DFT results

PbZrO3 (#62) by SevenNet-0 (machine-learned potential) → volume 15 Å³ per atom [experiment: PbZrO3 (Pbam): volume 14.27 Å³/atom (100 K, diffraction)]